Within r²SCAN+rVV10, Hf2CoPt3Si4 [C222] is found to have a magnetic moment per atom of 0.12 μB/atom.
BaSrNiAsO₆ [F4̄3m] (+1% axial strain in the [001] direction) was studied in PBEsol (remark: doubtful), where its density of states within about 0.2 eV of the Fermi energy equals 0.389 states/eV per atom.
AlGa₂As₃ [I4̄m2] (keeping the AlGa₂P₃ lattice) was studied in r2SCAN, where its directionally averaged hole effective mass (harmonic mean) equals 0.214 m_0.
Ni₂CoPtAl₄ [P4/mmm] (keeping the Ru₂CoPtAl₄ lattice) was studied in PBEsol, where its magnetic moment per atom equals 0.04 μB/atom.
A two-dimensional crystal of GeS (uniaxial strain ε_yy = +1.2%, y in-plane and ⊥ shortest lattice vector) was studied in PBEsol (remark: without LO-TO splitting), where its highest optical phonon frequency at Γ equals 337 cm-1.
Within MACE-MPA-0 (machine-learned potential), SnPbSi6 [P-42m] is found to have a bulk modulus of 65 GPa.
Within LDA, Zn2PbTe3 [P3m1] is found to have a calculated minimum direct energy gap of 1.199 eV.
Within SevenNet-l3i5 (machine-learned potential), AgCu₅Sb₂ [Amm2] is found to have a bulk modulus of 87 GPa.
Within PET-OMat-S+D3(BJ) (machine-learned potential), a two-dimensional crystal of WSSe is found to have a mean in-plane stiffness (2D Young's modulus) of 89.68 N/m.
TeCrO6 [Pm] was studied in HSEsol, where its calculated minimum direct energy gap equals 2.640 eV.
A two-dimensional crystal of CdHgBr₄ was studied in PBE, where its average electron effective mass equals 0.47 m_0.
Within PBEsol, InGa₅P₃As₃ [Cm] ((001) plane strained biaxially by -2.25%, remaining dimensions unchanged) is found to have a ⟨d_NN⟩ of 2.366 Å, a smallest first-neighbour distance of phosphorus of 2.314 Å and a maximum distance from P to its first-shell neighbors of 2.488 Å.
Within PBEsol, BaSrSnTiO₆ [Pmmm] (+1% axial strain in the [001] direction) is found to have a lattice constant a of 4.020 Å, a b-axis lattice constant of 5.655 Å, a lattice parameter c of 5.748 Å, a mass density of 6.195 g/cm^3, a ⟨d_NN⟩ of 2.149 Å and a smallest first-neighbour distance of strontium of 2.822 Å.
Al₂PAs [P3m1] ((0001) in-plane biaxial strain of +1%) was studied in LDA, where its lattice constant a equals 3.950 Å, its lattice parameter c equals 19.05 Å, its mass density equals 3.094 g/cm^3, its ⟨d_NN⟩ equals 2.386 Å, its smallest first-neighbour distance of aluminum equals 2.355 Å and its maximum distance from Al to its first-shell neighbors equals 2.436 Å.
MgZn₃O₄ [Pm] (strained +1.5% in shear between [001] and [100]) was studied in LDA, where its calculated minimum direct energy gap equals 1.268 eV. Measurements on MgZn3O4 (alloy, P63mc) find a band gap of 3.83 eV (film, optical absorption).
BaCaZr₂O₆ [P4/mmm] was studied in PBEsol, where its mass density equals 5.311 g/cm^3, its ⟨d_NN⟩ equals 2.242 Å, its lattice constant a equals 5.866 Å, its lattice parameter c equals 4.142 Å and its average Ca-site bond length (12 nearest neighbors) equals 2.915 Å.
fluorite-type CoSi₂ [Fm3̄m] was studied in PBEsol, where its cell volume per atom equals 12.5 A^3/atom. Experimentally, it has a volume of 12.87 Å³/atom (diffraction).
Within LDA, Ba₃Ca [Pm3̄m] (remark: doubtful) is found to have a density of states within about 0.2 eV of the Fermi energy of 1.867 states/eV per atom and a Fermi velocity averaged over the Fermi surface of 1.889 10⁵ m/s.
Within PBEsol, Y2TaNbO8 [C2] (-1.5% uniaxial strain along [001]) is found to have a cell volume per atom of 12.0 A^3/atom.
Within PBE+D3(BJ), Ge₂SSe₃ [P3m1] is found to have a mass density of 5.311 g/cm^3, a ⟨d_NN⟩ of 2.526 Å, a lattice constant a of 3.549 Å, a lattice parameter c of 11.87 Å and an average Ge-site bond length (6 nearest neighbors) of 2.533 Å.
Within PBEsol, CSi₃ [P3m1] (+1.2% axial strain in the [0001] direction) is found to have a lattice constant a of 3.330 Å, a lattice parameter c of 5.996 Å, a mass density of 2.777 g/cm^3, a ⟨d_NN⟩ of 2.020 Å, a smallest first-neighbour distance of silicon of 1.915 Å and a maximum distance from Si to its first-shell neighbors of 2.359 Å.
Within PBEsol, Cd₅Sn [R32] ((0001) in-plane biaxial strain of +2%) is found to have a density of states within about 0.2 eV of the Fermi energy of 0.420 states/eV per atom and an average in-plane stress (tensile positive) of 1.689 GPa.
Within PBE, Sn3Ge2 [P4/mbm] (+1% uniaxial strain along [110]) is found to have a cell volume per atom of 24.5 A^3/atom.
A two-dimensional crystal of Mg₂SnBr₆ (-1.5% in-plane biaxial strain) was studied in PBE, where its EA equals 3.42 eV.
Ca2WTeO8 [I-4] was studied in LAK, where its cell volume per atom equals 13.4 A^3/atom.
CdZnO₂ [P3m1] ((101̄0) in-plane biaxial strain of -0.75%) was studied in PBEsol+U, where its cell volume per atom equals 13.8 A^3/atom.
Ag₄Fe₂O₅ [Fddd] was studied in PBE+U, where its max. atomic spin moment m_s equals 4.200 μB.
Within r2SCAN, InI [Cmcm] is found to have a lattice constant a of 4.880 Å, a b-axis lattice constant of 12.89 Å, a lattice parameter c of 4.817 Å, a mass density of 5.299 g/cm^3 and a ⟨d_NN⟩ of 3.222 Å. In experiments on InI (Cmcm), a = 4.763, b = 12.781, c = 4.909 Å (diffraction, on the paper's own axes) and the density is 5.32 g/cm³.
Within rSCAN, CsPbCl₂Br [P4/mmm] ((100) in-plane biaxial strain of +2.4%) is found to have a cell volume per atom of 39.5 A^3/atom.
Within MACE-MPA-0 (machine-learned potential), Si₂GeSn [P3m1] (at a pressure of 4 GPa) is found to have a minimum optical phonon frequency ω_min at the Γ point (imaginary modes negative) of 72.42 cm-1.
Within PBE+D3(BJ), Mo₂SSe₃ [P3m1] ((0001) in-plane biaxial strain of -1.5%) is found to have a total energy per atom referenced to zero strain of 6.476 meV per atom and an average in-plane stress (tensile positive) of -3.643 GPa.
Within PBEsol, rhombohedral BaTiO₃ [R3m] is found to have a cell volume per atom of 12.7 A^3/atom. When it is measured, the volume is 12.84 Å³/atom (diffraction).